## B1 CaO
r2SCAN0 results
shear modulus (isotropic average): 85.6 GPa
effective isotropic Young modulus Y: 208 GPa
ν (polycrystalline): 0.216
second-order elastic constant C11: 242 GPa
second-order elastic constant C12: 62.4 GPa
second-order elastic constant C13: 62.4 GPa
experiment: shear modulus = 80.59 GPa (lime, 298 K), Young's modulus = 200 GPa (ceramic), Poisson's ratio = 0.21 (isotropic average of measured elastic constants), C11 = 224 GPa (cubic), C12 = 57.81 GPa (rock salt, 298 K, sound velocities)